{"formula": "SbN2F5", "sg": "Immm", "xc": "r2SCAN+D3(BJ)", "remark": "without LO-TO splitting", "ω_max(Γ) [cm-1]": 2421}
{"formula": "chalcostibite copper antimony disulfide", "sg": "Pnma", "experiment": "CuSbS2 (orthorhombic chalcostibite, Pnma): highest zone-centre phonon = 332 cm⁻¹ (film, Raman spectroscopy)", "xc": "HSE06", "remark": "without LO-TO splitting", "ω_max(Γ) [cm-1]": 349}
{"formula": "Ni4ZrHfB4", "sg": "Cmmm", "case": "applied [001]–[010] shear of +3.6%", "xc": "PET-MAD-S 1.6 (machine-learned potential)", "remark": "without LO-TO splitting", "ω_max(Γ) [cm-1]": 562}
{"formula": "AgPbSeF", "sg": "P4/nmm", "xc": "r²SCAN", "remark": "without LO-TO splitting", "ω_max(Γ) [cm-1]": 255}
{"formula": "InAl2P2Bi", "sg": "I-4m2", "xc": "PET-OMat-S (machine-learned potential)", "remark": "without LO-TO splitting", "ω_max(Γ) [cm-1]": 367}
{"formula": "θ-alumina", "sg": "C2/m", "experiment": "Al2O3 (corundum, R-3c): highest zone-centre phonon = 751 cm⁻¹ (ceramic, Raman backscattering)", "xc": "PBEsol", "remark": "without LO-TO splitting", "ω_max(Γ) [cm-1]": 819}
{"formula": "SnHf2", "sg": "I4/mmm", "xc": "PET-OMAD-S (machine-learned potential)", "remark": "without LO-TO splitting", "ω_max(Γ) [cm-1]": 154}
{"formula": "Pt3Ba", "sg": "R-3m", "case": "under uniaxial strain of -1.5% in the [11-20] direction", "xc": "r²SCAN", "remark": "without LO-TO splitting", "ω_max(Γ) [cm-1]": 176}
{"formula": "Al2PSb", "sg": "Pmc2_1", "case": "biaxial ε∥ = +1%, (001) plane", "xc": "PBEsol", "remark": "without LO-TO splitting", "ω_max(Γ) [cm-1]": 414}
{"formula": "Ga3PAsSb", "sg": "P3m1", "xc": "r²SCAN", "remark": "without LO-TO splitting", "ω_max(Γ) [cm-1]": 358}
{"formula": "rubidium tellurite", "sg": "P321", "xc": "r²SCAN", "remark": "without LO-TO splitting", "ω_max(Γ) [cm-1]": 769}
{"formula": "Zn2CaSrCl8", "sg": "I-4", "case": "applied [001]–[110] shear of +3.6%", "xc": "PBEsol", "remark": "without LO-TO splitting", "ω_max(Γ) [cm-1]": 291}
{"formula": "Al2GaPAs2", "sg": "Immm", "xc": "r²SCAN", "remark": "without LO-TO splitting", "ω_max(Γ) [cm-1]": 278}
{"formula": "ScIrCoIn", "sg": "F-43m", "xc": "HSE06", "remark": "without LO-TO splitting", "ω_max(Γ) [cm-1]": 266}
{"formula": "RhLiSe2", "sg": "P-3m1", "xc": "PET-OMat-S (machine-learned potential)", "remark": "without LO-TO splitting", "ω_max(Γ) [cm-1]": 279}
{"formula": "NaZnAsO4", "sg": "I-4", "case": "-1% uniaxial strain along [100]", "xc": "PBEsol", "remark": "without LO-TO splitting", "ω_max(Γ) [cm-1]": 809}
{"formula": "NiScAs", "sg": "F-43m", "xc": "LDA", "remark": "without LO-TO splitting", "ω_max(Γ) [cm-1]": 280}
{"formula": "NiPtMo2", "sg": "Pmm2", "xc": "HSE06", "remark": "without LO-TO splitting", "ω_max(Γ) [cm-1]": 240}
{"formula": "magnesium indium selenide", "sg": "I-42m", "xc": "PET-MAD-S 1.6 (machine-learned potential)", "remark": "without LO-TO splitting", "ω_max(Γ) [cm-1]": 287}
{"formula": "VNb2Mn3", "sg": "P4/mmm", "case": "on the lattice of TaNb2Mn3", "xc": "PET-OMat-S (machine-learned potential)", "remark": "without LO-TO splitting", "ω_max(Γ) [cm-1]": 302}
{"formula": "ZnHg2SeTe2", "sg": "Imm2", "case": "under uniaxial strain of -3.6% in the [100] direction", "xc": "PBEsol", "remark": "without LO-TO splitting", "ω_max(Γ) [cm-1]": 187}
{"formula": "β-cristobalite SiO2", "sg": "I-42d", "case": "+3% biaxial strain in the (110) plane", "experiment": "unstrained SiO2 (P42/mnm): highest zone-centre phonon = 966.2 cm⁻¹ (Raman)", "xc": "r²SCAN", "remark": "without LO-TO splitting", "ω_max(Γ) [cm-1]": 1144}
{"formula": "Sn4Cu3", "sg": "C2/m", "xc": "PET-OMat-S (machine-learned potential)", "remark": "without LO-TO splitting", "ω_max(Γ) [cm-1]": 170}
{"formula": "BiSbSTe2", "sg": "Cm", "case": "under uniaxial strain of -2% in the [010] direction", "xc": "rVV10", "remark": "without LO-TO splitting", "ω_max(Γ) [cm-1]": 205}